Simulation summary

Task: estimate the the Bethe-Salpeter equation (on r2SCAN's bands) result for sodium gallate (Pna2₁).
Answer: BSE-calculated electron–hole binding energy of the lowest-lying spin-singlet exciton 0.557 eV, first bright exciton energy above S1 0.000 meV, energy spacing from the lowest singlet exciton (S1) to the first nondark one 0.000 meV, total oscillator strength of the lowest bright exciton 1.24 per nm³, f_osc (first bright exciton, optimal polarization) 3.7 per nm³ and singlet–triplet energy gap ΔEST 104.9 meV

Task: estimate the vdW-DF-cx result for Ba1 Hg1 Se1 Te1 (Cmc2₁).
Answer: volume 32 Å3/atom

Task: estimate the r2SCAN result for silver scandium fluoride (AgScF₆) (P2₁/c).
Answer: volume 15 Å3/atom

Task: estimate the r2SCAN+rVV10 result for Br1 I1 Zr1 (P3̄m1).
Answer: E_form -1.2 eV/atom

Q: What does r2SCAN give for actinium gallium aluminum hydride (AcGaAlH) (P3m1)?
A: The density is 6.65 g/cm3 and the E_coh per atom is 3.61 eV/atom.

Q: What does a learned potential, quasi-harmonic to first order, on a structure that the potential relaxed and DFT didn't give for intermetallic La₄In₃ (I4̄3d)?
A: The MLIP-predicted c-axis CTE at 300 K is 11.1 10⁻⁶/K.

Task: estimate the r2SCAN+rVV10 result for Cl4 Lu3 S2 Sc1 (P3m1).
Answer: volume 22 Å3/atom

Q: What does r2SCAN+rVV10 give for barium tin nitride (Ba₃SnN) (Pnma)?
A: The volume is 33 Å3/atom.

Q: What does r2SCAN give for Ba3Ta6Si4O26 (P-62m)?
A: The E_form is -3.2 eV/atom.

Task: estimate the LDA result for Mg(SCN)2 (C2/m).
Answer: density 2.18 g/cm3

Task: estimate the a calculation of effective masses (r2SCAN on HSE06's structure, without spin-orbit coupling) result for Cd1 Ge1 O5 Si1 (P2₁).
Answer: effective hole mass mh* along the direction of smallest mass 10.16 m_e, largest principal effective mass of holes 13.73 m_e, splitting between the top two valence bands at the VBM 0.26 eV, smallest vertical gap to the next band up among states near the conduction band edge 2.49 eV and smallest separation ΔE_min to the next band for near-edge hole states 0.01 eV

Q: What does r2SCAN give for Na7Li2Ca3O4 (P-3m1)?
A: The total magnetic moment per atom is 0.0 μB per atom.

Task: estimate the r2SCAN result for intermetallic LuYHg₂ (Fm3̄m).
Answer: Allen-Dynes logarithmic average frequency ωln calculated with the r2SCAN functional 7.3 meV, clean-limit London penetration depth (r2SCAN) 49 nm, clean-limit coherence length (r2SCAN) 1090 nm and λ⟨ω²⟩ 43 meV²

Q: What does r2SCAN give for Fe6GaAs (P-6m2)?
A: The volume is 12 Å3/atom.

Q: What does r2SCAN give for RaBa2O2Te (Immm)?
A: The E_form is -2.5 eV/atom.

Q: What does r2SCAN+rVV10 give for Br2 Cs1 Ge1 I1 (Amm2)?
A: The lowest zone-centre optical mode frequency is 25 cm^-1, the maximum zone-center phonon frequency with LO-TO splitting is 212 cm^-1 and the mean infrared-active phonon frequency is 42 cm^-1.

Q: What does r2SCAN give for LiReIr4Zn2 (P-6m2)?
A: The density is 16.30 g/cm3, the ΔE vs. competing phases is 83 meV per atom, the E_coh per atom is 5.27 eV/atom and the electronic DOS g(EF) is 0.69 per eV per atom.

Task: estimate the r2SCAN with independent particles and HSE06's gap result for potassium cadmium oxide (K₆CdO₄) (P6₃mc).
Answer: electronic contribution to the relative permittivity at the independent-particle level 3.08, Vd 13.2, polarization anisotropy of the absorption onset 0.02 eV, theoretical maximum solar cell efficiency for a film 500 nm thick 4.0 % and α at λ = 589 nm 0.00 per μm

Q: What does the Bethe-Salpeter equation (on r2SCAN's bands) give for rock-salt potassium hydride?
A: The BSE-calculated electron–hole binding energy of the lowest-lying spin-singlet exciton is 1.002 eV, the first bright exciton energy above S1 is 0.000 meV, the total oscillator strength of the lowest bright exciton is 11.51 per nm³ and the singlet–triplet energy gap ΔEST is 409.3 meV.

Task: estimate the PBEsol result for B2 Na1 P2 (Pmm2) (wavelength: 633, thickness: 10).
Answer: CIELAB a* − b* 29

Q: What does isotropic Eliashberg theory in PBEsol give for Tc2Pd4N (P3m1)?
A: The superconducting transition temperature from isotropic Eliashberg theory is 0.4 K.

Q: What does r2SCAN+rVV10 give for cesium silver palladium iodide (Cs₂AgPdI₅) (Pmm2)?
A: The largest principal effective mass of holes is 2.01 m_e, the splitting between the top two valence bands at the VBM is 0.22 eV, the smallest vertical gap to the next band up among states near the conduction band edge is 3.29 eV, the smallest separation ΔE_min to the next band for near-edge hole states is 0.10 eV, the m*_max (electrons and holes, all directions) is 2.01 m_e and the heavier of the conduction- and valence-band DOS masses is 2.72 m_e.

Task: estimate the r2SCAN+rVV10 result for Ba3BiN (R3m).
Answer: volume 33 Å3/atom

Q: What does r2SCAN give for hafnium monohydride (R3m)?
A: The E_form is -0.4 eV/atom.

Task: estimate the r2SCAN result for intermetallic SrCaRh₄ (F4̄3m).
Answer: Allen-Dynes logarithmic average frequency ωln calculated with the r2SCAN functional 9.4 meV, clean-limit London penetration depth (r2SCAN) 75 nm, clean-limit coherence length (r2SCAN) 6 nm, r2SCAN superconducting gap anisotropy on the Fermi surface 18 % and r2SCAN product λ⟨ω²⟩ of EPC constant and mean square phonon frequency 244 meV²

Q: What does r2SCAN+rVV10 give for thallium silver selenide (TlAgSe) (P4/nmm)?
A: The volume is 25 Å3/atom.
Experimentally, TlAgSe (Pnma) has a volume of 25.11 Å³/atom (diffraction).

Q: What does r2SCAN+rVV10 give for La2 Li1 O6 P1 (C2)?
A: The E_form is -3.3 eV/atom.

Task: estimate the r2SCAN result for intermetallic Nb₂IrPt₂Sn₃ (Imm2).
Answer: density 10.38 g/cm3, E_coh per atom 5.53 eV/atom and electronic DOS g(EF) 0.87 per eV per atom

Task: estimate the r2SCAN result for sodium tetrafluoroaluminate (P2₁/m).
Answer: total magnetic moment per atom 0.0 μB per atom

Task: estimate the r2SCAN result for uranium ruthenium germanide (URuGe) (Pnma).
Answer: density 12.12 g/cm3, ΔE vs. competing phases 14 meV per atom, E_coh per atom 5.76 eV/atom and electronic DOS g(EF) 0.53 per eV per atom

Q: What does r2SCAN give for vanadium molybdenum phosphide (V₃MoP₄) (P6₃/mmc)?
A: The E_form is -0.9 eV/atom.

Q: What does r2SCAN give for Br1 Ge1 I1 (Pnma)?
A: The density is 4.48 g/cm3, the ΔE vs. competing phases is 34 meV per atom and the E_coh per atom is 2.57 eV/atom.